DFT results

1. In3AlAs4 (space group R3m): MACE-MPA-0 (machine-learned potential) V/N 28 Å³ per atom
2. gallium sulfide GaS (space group Fm-3m): r2SCAN+D4 density of states within about 0.2 eV of the Fermi energy 0.397 states/eV per atom, Fermi velocity averaged over the Fermi surface 8.909 10⁵ m/s, relative total energy (R-3m phase taken as zero) 319.1 meV atom⁻¹
3. Pt-Ni-Al compound PtNi3Al4 (space group P4/mmm), -4.5% axial strain along [110] at fixed cross-section: SevenNet-0 (machine-learned potential) E(ε) − E(0) 20.16 meV atom⁻¹, uniaxial stress (tension positive) -11.84 GPa
4. ordered Sn0.5Si0.5O2 (space group Pc), -1% biaxial strain parallel to (001): r2SCAN meta-GGA electron band mass 0.60 m_0
5. lead tin sulfide PbSnS2 (space group P21/c): DFT-LDA reciprocal of the direction-averaged inverse hole effective mass 0.262 m_0
6. Zr4TiN5 (space group R-3m), -0.5% biaxial strain in the (0001) plane: PET-OMat-S (machine-learned potential) V/N 12 Å³ per atom
7. bismuth tantalum selenide BiTaSe4 (space group P-6m2), -0.75% biaxial strain parallel to (0001): PBE+D3(BJ) density of states within about 0.2 eV of the Fermi energy 0.733 states/eV per atom, E(ε) − E(0) 1.201 meV atom⁻¹, mean in-plane stress (negative in compression) -0.969 GPa
8. ordered Si0.5Ge0.5 (space group I-4m2), -2.4% biaxial strain parallel to (001): DFT (PBE) V/N 22 Å³ per atom
9. NiCu2 (space group Fm-3m): RPBE (remark: without LO-TO splitting) highest phonon wavenumber at q = 0 (without LO–TO splitting) 241 cm-1
10. hafnium tantalum niobium carbide Hf2TaNbC4 (space group C2/m): MACE-MPA-0 (machine-learned potential) G_H 213.2 GPa, Young's modulus E in the Hill approximation 523.4 GPa, ν (Hill average) 0.227, speed of sound (longitudinal, polycrystalline) 7.122 km/s, transverse wave speed c_T in a polycrystalline solid 4.231 km/s, Debye characteristic temperature from elastic data 612.1 K
11. Cd5HgSe6 (space group P-3m1), at 1 GPa: DFT (PBEsol) (V − V_0)/V_0 -1.367 %
12. BaCaTi2O6 (space group P4mm): rigid-ion Morse (force field) (remark: doubtful) bulk modulus 168 GPa
13. ordered Ba0.5Ca0.5F2 (space group R-3m), ε_biax = +1.5% in the (11-20) plane, all other strains zero: DFT (PBE) calculated band gap 6.1 eV
14. Ca2SbI (space group P3m1): DFT (PBE) V/N 40 Å³ per atom
15. Co-Pt-Cu compound CoPtCu2 (space group P4mm): vdW-DF-C09 (remark: doubtful: it includes the strain energy of another functional's geometry) formation energy per atom 0.0 eV per atom
16. TiHfSrPbO6 (space group F-43m): DFT (PBE) (remark: doubtful) reciprocal of the direction-averaged inverse hole effective mass 1.490 m_0
17. yttrium gallium aluminum nitride YGaAlN3 (space group P21), +2.4% axial strain along [010] at fixed cross-section: DFT (PBE) mean nearest-neighbor separation 1.985 Å, min. N–1NN distance 1.905 Å, maximum first-shell bond length around nitrogen 2.032 Å
18. vanadium germanide VGe3 (space group Pm-3n), under uniaxial strain of -1.5% in the [111] direction: CHGNet 0.3.0 (machine-learned potential) V/N 17 Å³ per atom
19. Co-Cu-Sn compound CoCuSn8 (space group C222): vdW-DF-cx density of states within about 0.2 eV of the Fermi energy 0.512 states/eV per atom
20. potassium lithium cobalt phosphide K2LiCoP2 (space group Ibam): DFT (PBE) calculated k-mesh bandgap (can be wider than the actual bandgap, values under 0.1 eV given as 0) 0.00 eV
21. SnW2TaSe3S5 (space group P3m1), +2.4% biaxial strain parallel to (0001): PBE+D3(BJ) (remark: doubtful: the k-mesh, or the interpolation on it, may be too coarse) V/N 20 Å³ per atom
22. h-MgO: SevenNet-l3i5 (machine-learned potential) V/N 11 Å³ per atom [expt.: MgO (Fm-3m): volume = 9.44 Å³/atom (diffraction)]
23. ordered Sn0.25Ge0.75 (space group P-6m2), -1% biaxial strain parallel to (0001): AM05 calculated band gap 0.0 eV
24. gallium phosphide GaP, ε_biax = +2.4% in the (001) plane, all other strains zero: GW (G0W0@PBE) calculated band gap 1.8 eV [expt.: unstrained GaP (F-43m): band gap = 2.26 eV (approximate)]
25. iron tungsten oxide Fe3WO6 (space group P-1): PBE+U unit cell dimension a 6.198 Å, unit-cell edge length b 6.214 Å, c-axis lattice parameter 6.218 Å
26. GaB3P4 (space group P-43m): PBE+SOC calculated E_g (direct) 0.409 eV
27. titanium platinum selenide TiPtSe4 (space group P2/m): PBE+D3(BJ) V/N 21 Å³ per atom
28. Y3Sc2InP6 (space group P3m1): r2SCAN meta-GGA C33 162.3 GPa, C44 50.43 GPa, ν (Hill average) 0.257, speed of sound (longitudinal, polycrystalline) 6.200 km/s, transverse wave speed c_T in a polycrystalline solid 3.548 km/s, Debye characteristic temperature from elastic data 423.9 K
29. ordered Ge0.5Si2.5N4 (space group I-4), +0.75% biaxial strain parallel to (100): DFT (PBE) E(ε) − E(0) 1.170 meV atom⁻¹, mean in-plane stress (negative in compression) 2.611 GPa
30. CaZrCo4Si4 (space group C2/m), -2.25% uniaxial strain along [010], other dimensions held: DFT-LDA calculated band gap 0.0 eV
31. Ba2YNbO6 (space group P4/mmm): DFT (PBE) unit cell dimension a 4.277 Å, c-axis lattice parameter 8.525 Å, density 5.883 g/cc, mean nearest-neighbor separation 2.233 Å [expt.: Ba2YNbO6 (Fm-3m): density = 6.11 g/cm³]
32. FePI (space group Pmn21), under uniaxial strain of -2% in the [010] direction: PBEsol+U E(ε) − E(0) 2.957 meV atom⁻¹, uniaxial stress (tension positive) -2.727 GPa